Simulation summary

GGA-PBE predicts that Co₇Ru in No. 38 has a mean atomic volume of 11.2 A^3/atom.
SevenNet-l3i5 (machine-learned potential) gives Mo4Al2CN in P-3m1 a mean atomic volume of 13.3 A^3/atom.
RPBE predicts that Co2CrSi in Fm-3m has a mean atomic volume of 11.4 A^3/atom.
As measured, BN (F-43m) has a volume of 5.91 Å³/atom (diffraction). DFT-LDA predicts that boron nitride (BN) in No. 187 has a mean atomic volume of 8.7 A^3/atom.
As measured, LiVS2 (P-3m1) has a volume of 15.19 Å³/atom (diffraction). GGA-PBEsol predicts that lithium vanadium disulfide (LiVS₂) in No. 12 has a mean atomic volume of 14.8 A^3/atom.
SevenNet-0 (machine-learned potential) gives ordered MgS₀.₅Se₀.₅ in No. 160 a mean atomic volume of 25.0 A^3/atom.
revPBE gives TiGe in No. 129 a mean atomic volume of 17.2 A^3/atom.
GGA-PBEsol predicts that Sc3AlN4 in Cmmm (-0.8% biaxial strain in the (001) plane) has a mean atomic volume of 10.4 A^3/atom.
rev-vdW-DF2 gives ordered W₀.₅Mo₀.₅Se₂ in No. 187 (+2% (0001) biaxial strain) a mean atomic volume of 21.2 A^3/atom.
rev-vdW-DF2 gives CoRh in No. 187 (+1% (0001) biaxial strain) a mean atomic volume of 12.7 A^3/atom.
r²SCAN predicts that titanium monosilicide (TiSi) in No. 65 has a mean atomic volume of 14.4 A^3/atom.
As measured, CuGaS2 (I-42d) has a volume of 18.75 Å³/atom (diffraction). GGA-PBE predicts that chalcopyrite copper thiogallate in No. 122 (initial structure: I4̄2d) has a mean atomic volume of 19.2 A^3/atom.